Computed values

## Ni3Hf (P63/mmc)
PBE results
lattice parameter a: 5.276 Å
c lattice constant: 4.291 Å
density ρ: 11.38 g cm⁻³
average nearest-neighbor distance: 2.525 Å
shortest interatomic contact: 2.486 Å

## B2 ScAg (Pm-3m), Mg substituting for Ag, 1 in 16
r2SCAN results
lattice parameter a: 3.427 Å
mean dopant-site bond length (CN = 8): 3.035 Å
lattice volume change on a per-atom basis: 0.770 %

## tetragonal WSi2 (I4/mmm)
PBE results
lattice parameter a: 3.229 Å
c lattice constant: 7.869 Å
density ρ: 9.714 g cm⁻³
average nearest-neighbor distance: 2.613 Å
shortest interatomic contact: 2.606 Å
measured: a = 3.2, c = 7.81 Å (C11b), density = 9.75 g/cm³ (MoSi2 type (C11b), X-ray density)

## Ga2InAsSb2 (I-4m2)
r2SCAN results
lattice parameter a: 4.314 Å
c lattice constant: 18.49 Å

## CoPtSi2 (Pmc21)
PBE results
lattice parameter a: 3.407 Å
lattice parameter b: 5.957 Å
c lattice constant: 5.312 Å

## K2TiF6 (potassium fluorotitanate) (P-3)
PBE results
lattice parameter a: 5.815 Å
c lattice constant: 4.771 Å

## AlGa4N5 (I-4), Se_N (next to 4 Ga), 1 in 15
PBEsol results
lattice parameter a: 7.215 Å
c lattice constant: 4.556 Å
mean dopant-site bond length (CN = 4): 2.356 Å
lattice volume change on a per-atom basis: 5.910 %

## Cs2HfCl6 (Fm-3m), S substituting for Cl, 1 in 24
PBE results
lattice parameter a: 10.73 Å
mean separation between the doped site and its nearest neighbour (NN): 2.490 Å
lattice volume change on a per-atom basis: 0.228 %

## AlGa5N6 (R3), Ge_Ga (site 3 of 3), 1 in 10
PBE results
lattice parameter a: 5.571 Å
c lattice constant: 15.76 Å
mean dopant-site bond length (CN = 4): 1.937 Å
lattice volume change on a per-atom basis: 1.697 %

## SnGeSiN4, film, in (100) orientation,, about 14 Å thick (on the ordered crystal's own axes)
PBEsol results
lattice parameter a: 3.123 Å
lattice parameter b: 8.198 Å
average nearest-neighbor distance: 1.802 Å
thickness between the outermost atoms: 12.04 Å

## TaWO4 (Cmmm), Cl substituting for O (next to 1 Ta and 2 W), 12.5% Cl
PBEsol results
remark: doubtful: the cells may differ in a second way, such as a distortion that only some of them made, so their differences needn't come from the stated change
lattice parameter a: 6.882 Å
lattice parameter b: 7.405 Å
c lattice constant: 2.896 Å
lattice volume change on a per-atom basis: 8.336 %

## CdS (cadmium sulphide) (Imm2), As_S, under +0.75% of biaxial strain in the (110) plane, 12.5% As
PBEsol results
lattice parameter a: 4.130 Å
lattice parameter b: 4.155 Å
c lattice constant: 5.877 Å
mean dopant-site bond length (CN = 4): 2.569 Å
lattice volume change on a per-atom basis: 0.858 %

## InAlP2 (P3m1), Zn substituting for Al (site 1 of 3), 16.7% Zn
PBEsol results
lattice parameter a: 4.005 Å
c lattice constant: 19.62 Å
mean dopant-site bond length (CN = 4): 2.388 Å
lattice volume change on a per-atom basis: -0.504 %

## Au3CdPb (P3m1)
PBEsol results
lattice parameter a: 4.613 Å
c lattice constant: 5.835 Å
density ρ: 14.06 g cm⁻³
average nearest-neighbor distance: 2.820 Å
mean Pb–neighbor distance (11 nearest neighbors): 3.144 Å

## SnSi3C4 (P3m1), Sc substituting for Sn, under +1.5% of biaxial strain in the (0001) plane (on the ordered crystal's own axes), 1 in 4
PBE results
lattice parameter a: 3.265 Å
c lattice constant: 10.66 Å
mean dopant-site bond length (CN = 4): 2.154 Å
lattice volume change on a per-atom basis: 0.680 %

## zinc-blende cadmium telluride (F-43m), Li_Cd, 1 in 16
r2SCAN results
lattice parameter a: 6.538 Å
mean dopant-site bond length (CN = 4): 2.741 Å
lattice volume change on a per-atom basis: -1.143 %

## Co2GaAl2 (P3m1), Zn substituting for Al (6-fold site), 1 in 12
PBEsol results
lattice parameter a: 3.981 Å
c lattice constant: 4.823 Å
mean dopant-site bond length (CN = 6): 2.401 Å
lattice volume change on a per-atom basis: -0.022 %

## WSeTe (P3m1), Nb_W (site 1 of 4), 1 in 12
PBE+D3(BJ) results
lattice parameter a: 3.396 Å
c lattice constant: 26.33 Å
mean dopant-site bond length (CN = 6): 2.587 Å
lattice volume change on a per-atom basis: 0.247 %

## rutile titania (P42/mnm)
r2SCAN results
lattice parameter a: 4.602 Å
c lattice constant: 2.961 Å
density ρ: 4.230 g cm⁻³
average nearest-neighbor distance: 1.952 Å
mean Ti–neighbor distance (6 nearest neighbors): 1.962 Å
measured: a = 4.59 Å (tP6), density = 4.24 g/cm³ (rutile)

## anti-NiAs-type niobium mononitride
PBEsol results
lattice parameter a: 2.957 Å
c lattice constant: 5.506 Å
measured: a = 2.967, c = 5.538 Å (B8_1)

## AlGa2As2Sb (Pmn21)
PBEsol results
lattice parameter a: 4.121 Å
lattice parameter b: 12.36 Å
c lattice constant: 5.806 Å

## TaMoSe3Te (P3m1), Nb substituting for Mo, 1 in 4
rVV10 results
lattice parameter a: 3.510 Å
c lattice constant: 13.26 Å
mean dopant-site bond length (CN = 6): 2.708 Å
lattice volume change on a per-atom basis: 0.930 %

## MoSe2 (molybdenum diselenide) (P63/mmc), Bi_Mo, under -3% of biaxial strain in the (0001) plane, 1 in 8
PBE+D3(BJ) results
lattice parameter a: 3.180 Å
c lattice constant: 13.18 Å
mean dopant-site bond length (CN = 6): 2.774 Å
lattice volume change on a per-atom basis: 2.368 %

## MoPt2-type Ni2V, under -0.5% of biaxial strain in the (100) plane
PBEsol results
lattice parameter a: 2.507 Å
lattice parameter b: 3.503 Å
c lattice constant: 7.466 Å
measured: Ni2V (Immm): a = 2.559, b = 3.549, c = 7.641 Å (diffraction, on the paper's own axes)